## Au2In [I4/mcm], (101) surface, 11.4 Å film
r²SCAN results
mean distance to the nearest neighbour: 2.790 Å
distance between the film's outermost nuclei: 9.651 Å
shortest distance between two atoms: 2.752 Å

## CuInTe2 [I-42d], Pb substituting for Cu, 1 in 8
HSE06 results
calculated widest gap near the Fermi level: 0.640 eV
calculated gap between filled and empty levels: 0.000 eV
measured: undoped CuInTe2 (I-42d): band gap = 1.0 eV

## Hf2Au8Zn [C2/m], neutral Au-on-Hf antisite, 33-atom cell
PBEsol results
density of states within about 0.4 eV of the Fermi level: 0.311 states/eV per atom

## TaO2I [Cmcm], freestanding sheet, 1 layer
r²SCAN+D3(BJ) results
electron affinity: 4.8 eV

## HgMg2SeSTe [Cm]
PET-OMat-S (machine-learned potential) results
formation energy: -0.8 eV/atom

## SnGe4C2Si [I-4]
HSE06 results
onset of strong absorption (10 per μm): 2.361 eV
reflectance at 589 nm: 37.45 %
refractive index at 589 nm: 4.145
extinction coefficient at 589 nm: 0.183
refractive index at 193 nm: 1.911
extinction coefficient at 193 nm: 2.663

## PtGe2 [Fm-3m]
TM results
remark: doubtful: it includes the strain energy of another functional's geometry
formation energy: -0.3 eV/atom

## CoCu4Al5 [C2/m], (010) surface plane, 4.0 Å film
HISS results
calculated band gap: 0.0 eV

## PdCu4Zn5, (110)-oriented film, about 8 Å thick
r²SCAN results
work function: 4.7 eV

## Rb4TeSSe4 [Cm]
PBEsol results
hole mass (harmonic mean over directions): 1.431 m_e
shear modulus (Hill average): 9.23 GPa
Young's modulus (Hill average): 23.27 GPa
highest zone-centre vibration of the computed cell: 321.2 cm⁻¹
energy of mixing from Rb2TeSe2 and Rb2SSe2 in the Cmc21 structure: 4.346 meV/atom
Poisson's ratio (Hill average): 0.260

## MgCu2SiSe4 [Pmn21], silver atom occupying a copper lattice site (Ag_Cu), 1 in 8
r²SCAN results
lattice constant a: 7.976 Å
lattice constant b: 6.834 Å
lattice constant c: 6.555 Å
mean distance from the doped site to its 4 nearest neighbours: 2.609 Å
change in volume per atom: 1.673 %

## MgSbSe2Br, (110)-oriented film, about 11 Å thick (on the ordered crystal's own axes)
LDA results
ionization potential: 5.9 eV

## CdSnCl6 [R-3]
HSE06 results
calculated smallest direct gap: 3.346 eV

## TaO [Pm-3m], (110) surface plane, 15.8 Å film
HSE06 results
remark: doubtful: it includes the strain energy of another functional's geometry
surface energy: 2.9 J/m2

## AuRhGeS4 [Imma]
PBEsol results
volume: 18 Å³/atom

## MnAgAl2 [P4/mmm], neutral manganese-site vacancy (V_Mn), 32-atom cell, from the pure elements
r²SCAN results
formation energy: 1.3 eV

## Ca2SnO4 [Pbam], niobium atom occupying a tin lattice site (Nb_Sn), 1 in 4
PBEsol results
substitution energy: -2.4 eV

## Sr2Ir2GaSi [P4mm], arsenic atom occupying a silicon lattice site (As_Si), 1 in 4
HSE06 results
density of states within about 0.4 eV of the Fermi level: 0.430 states/eV per atom

## CoNi2Cu [P4/mmm], (110) surface plane, 7.0 Å film
HSE06 results
remark: doubtful: the cells may be in different spin or electronic states, so their differences needn't come from the stated change
magnetic moment: 0.9 μB/atom

## Hf2Zr2WC5 [R3m], niobium atom occupying a hafnium lattice site (Nb_Hf) (site 2 of 2), 1 in 6
optB88-vdW results
remark: doubtful: the cells may differ in a second way, such as a distortion that only some of them made, so their differences needn't come from the stated change
density of states within about 0.4 eV of the Fermi level: 0.194 states/eV per atom

## 4Hb-TaSe2 [P63/mmc], V substituting for Ta (site 2 of 2), 25% V
SCAN+rVV10 results
remark: doubtful
spin polarisation near the Fermi level: 9.06 %
net spin moment of the cell: 1.133 μB

## Hf2Ta2Se7Te [Pm], bismuth atom occupying a selenium lattice site (Bi_Se) (site 5 of 7), 1 in 14
r²SCAN+D3(BJ) results
substitution energy: 2.5 eV

## HfTa5W6 [C2/m], neutral tantalum-site vacancy (V_Ta) (site 1 of 3), 24-atom cell
r²SCAN results
density of states within about 0.4 eV of the Fermi level: 0.918 states/eV per atom

## KTaN2 [I-42d], neutral potassium-site vacancy (V_K), 32-atom cell, from the pure elements
r²SCAN results
formation energy: 3.3 eV

## CoIr3Pt4Si4 [I-42m]
SOGGA11 results
calculated band gap: 0.0 eV

## BaFe2Ga5 [C2/m]
PBEsol results
magnetic moment: 0.3 μB/atom

## Ca3Mg2Ag [C2/m], neutral boron in an interstitial position (B_i), 36-atom cell
HSE06 results
density of states within about 0.4 eV of the Fermi level: 0.590 states/eV per atom

## Rb2Na4AsP [Pmm2]
PET-MAD-S 1.6 (machine-learned potential) results
formation energy: -0.5 eV/atom

## Mg3Hf3Zr [P63/m], neutral native hafnium interstitial (Hf_i), 28-atom cell, from the pure elements
TM results
remark: doubtful: it includes the strain energy of another functional's geometry
formation energy: 2.2 eV

## Mg2Zn3S4Se [I-4m2]
PBEsol results
formation energy: -1.0 eV/atom

## CaAlSiO4F [C2/c], germanium atom occupying an aluminum lattice site (Ge_Al), 1 in 6
r²SCAN results
net spin moment of the cell: 1 μB
largest spin moment on one atom: 0.305 μB

## Cu2B2S3Se [C2], platinum atom occupying a copper lattice site (Pt_Cu), 1 in 8
LDA results
calculated widest gap near the Fermi level: 1.025 eV
calculated gap between filled and empty levels: 0.000 eV